Calculated properties

Calculations on the KFe2As2 (101) surface (space group I4/mmm, No. 139) (3.6-Å-thick slab) with r²SCAN (remark: doubtful: the k-mesh, or the interpolation on it, may be too coarse) yield a largest spin moment on one atom of 2.288 μB. Calculations on spinel Co3O4 with GGA-PBEsol (remark: not the ground state) yield a lattice constant a of 7.982 Å. Experiment gives it a = 8.126 Å (spinel). With GGA-PBEsol, we obtain for AlInO3 (space group R32, No. 155) an elastic constant C44 of 82.98 GPa, a highest zone-centre vibration of the computed cell of 668.0 cm⁻¹, a Poisson's ratio (Hill average) of 0.305, a longitudinal speed of sound in a polycrystal of 7.346 km/s, a transverse speed of sound in a polycrystal of 3.891 km/s and an elastic Debye temperature of 589.6 K. Calculations on a neutral Pd monovacancy in MnP-type PdGe (space group Pnma, No. 62) (32-atom cell, Ge-rich growth conditions) with PET-OMAD-S (machine-learned potential) yield a formation energy of 0.6 eV. With GGA-PBEsol, we obtain for Fe2GaN (space group P2_1, No. 4) a shortest distance between two atoms of 1.853 Å. With PET-MAD-S 1.6 (machine-learned potential), we obtain for a sheet of In2GaSe2S an energy of mixing from In2GaSe3 and In2GaS3 as such sheets of 1.641 meV/atom. With r2SCAN+SOC, we obtain for CaPtGa (space group Pnma) (remark: doubtful: it includes the strain energy of another functional's geometry) a formation energy of -1.0 eV per atom. Calculations on PtNiS2 (space group R3m, No. 160) with rev-vdW-DF2 yield a lattice constant a of 3.498 Å, a lattice constant c of 18.40 Å, a density of 8.119 g/cm³, a mean distance to the nearest neighbour of 2.249 Å and a mean spacing of the layers of 6.134 Å. With GGA-PBE, we obtain for Re2Al (space group I4/mmm, No. 139) a density of states within about 0.4 eV of the Fermi level of 0.430 states/eV per atom. Calculations on an isolated sheet of hexagonal GaS (number of layers: 4) with LDA yield an ionization potential of 5.9 eV. In the lab, GaS (P63/mmc) shows an ionisation energy of 6.5 eV. Calculations on YAl4 (space group Imma, No. 74) with PET-OMat-S (machine-learned potential) yield a formation energy of -0.3 eV per atom. With LDA, we obtain for the WC-type TaC (11-20) surface (space group P-6m2, No. 187) (4.5-Å-thick slab) a density of states within about 0.2 eV of the Fermi level of 0.566 states/eV per atom. Calculations on Sb2STe2 (space group R3m, No. 160) with PBE+D3(BJ) yield a lattice constant a of 4.142 Å and a lattice constant c of 29.02 Å. With LDA, we obtain for an isolated sheet of Mo4SSe7 (space group Cm, No. 8) (number of layers: 1) (remark: doubtful) an electron affinity of 4.1 eV. Calculations on the (110) surface of MnFe (space group Pm-3m) (5.9 Å film) with GGA-PBEsol yield a mean distance to the nearest neighbour of 2.359 Å, a distance between the film's outermost nuclei of 3.840 Å and a shortest distance between two atoms of 2.351 Å. With PBE+D3, we obtain for an isolated sheet of Li3AlGa2S6 (space group C2, No. 5) (number of layers: 2) (remark: doubtful: it includes the strain energy of another functional's geometry) a cleavage energy of 0.3 J/m². With GGA-PBEsol, we obtain for AlNi (space group P4/mmm, No. 123) a volume of 12 Å³ per atom. When AlNi (Pm-3m) is measured, the volume is 11.96 Å³/atom (diffraction). With r2SCAN+D3(BJ), we obtain for Ca3Ag3SbP2 (space group P-62m, No. 189) a formation energy of -0.9 eV per atom. Calculations on SrPd3O4 (space group Pm-3n, No. 223) with vdW-DF-cx yield a density of states within about 0.4 eV of the Fermi level of 0.227 states/eV per atom. Calculations on Hf substituting for Nb (site 5 of 6) in Nb2AsP (space group Cm) (8.33% Hf) with RPBE yield a density of states within about 0.4 eV of the Fermi level of 0.317 states/eV per atom. With r²SCAN, we obtain for gamma-LiV2O5 a largest spin moment on one atom of 0.935 μB. With GGA-PBEsol, we obtain for the HfTa2C3 (001) surface (space group Immm, No. 71) (9.6-Å-thick slab) (remark: doubtful: it includes the strain energy of another functional's geometry) a surface energy of 4.0 J/m². With GGA-PBE, we obtain for an isolated sheet of Si3H (Cl substituted for the outermost H atoms) a calculated smallest direct gap of 1.487 eV. Calculations on the (100) surface of Ga5P4Sb (space group Imm2) (4.0 Å film) with MACE-MPA-0 (machine-learned potential) yield a surface energy of 0.6 J/m². Calculations on In3Sn (space group Cmmm) with GGA-PBEsol yield a density of states within about 0.4 eV of the Fermi level of 0.447 states/eV per atom. With optB88-vdW, we obtain for the Rh3Si2 (0001) surface (space group P-3m1, No. 164) (15.1-Å-thick slab) (remark: doubtful: it includes the strain energy of another functional's geometry) a surface energy of 1.9 J/m². Calculations on IrSn2 (space group Fm-3m, No. 225) with BLYP yield a density of states within about 0.4 eV of the Fermi level of 0.477 states/eV per atom. Calculations on a sheet of Hf2ZrSe6 (space group P-31m) (2 layers) with LDA yield an ionization potential of 5.7 eV. Calculations on the PbHCl (11-20) surface (space group P6_3/mmc, No. 194) (7.8-Å-thick slab) with GGA-PBE yield an electron affinity of 3.4 eV. With Stillinger-Weber (force field), we obtain for the HgZn5Te6 (010) surface (space group Cm, No. 8) (13.0-Å-thick slab) a surface energy of 0.7 J/m². With LDA, we obtain for the (001) surface of rock-salt LuBi (space group Fm-3m) (9.2 Å film) (remark: doubtful) a work function of 4.1 eV. Calculations on a neutral F interstitial in Li8TiO6 (space group P63cm) (30-atom cell) with LDA yield a net spin moment of the cell of 1 μB and a largest spin moment on one atom of 0.468 μB.